Rb₄CuPBr₃ (P6̄m2); PBEsol; magnetization M 0.02 μB/atom
PtSSe, 2D sheet; rSCAN (remark: doubtful); E_vac − E_VBM 6.71 eV
K₂TlRuF₆ (Fm3̄m); PBE; mean atomic volume 19.6 Å3/atom
AlB₃Sb₄ (P6̄m2); r2SCAN+rVV10 (remark: doubtful); density of states within about 0.2 eV of the Fermi energy 0.059 states/eV per atom
WMoSe₂Te₂ (P3m1), +2% (0001) biaxial strain, out-of-plane dimension fixed; rev-vdW-DF2; computed smallest direct gap 0.958 eV
GeY₃SbS₇ (P3m1), fixed GeBi₃SbS₇ cell; HSE06; computed bandgap energy 1.70 eV
WMo (Cmmm); r²SCAN; bulk modulus 303 GPa
carborundum (Imm2); PET-MAD-S 1.6 (machine-learned potential); mean atomic volume 10.6 Å3/atom [lab value: SiC (24-layer polytype, R3m): volume 10.37 Å³/atom (diffraction)]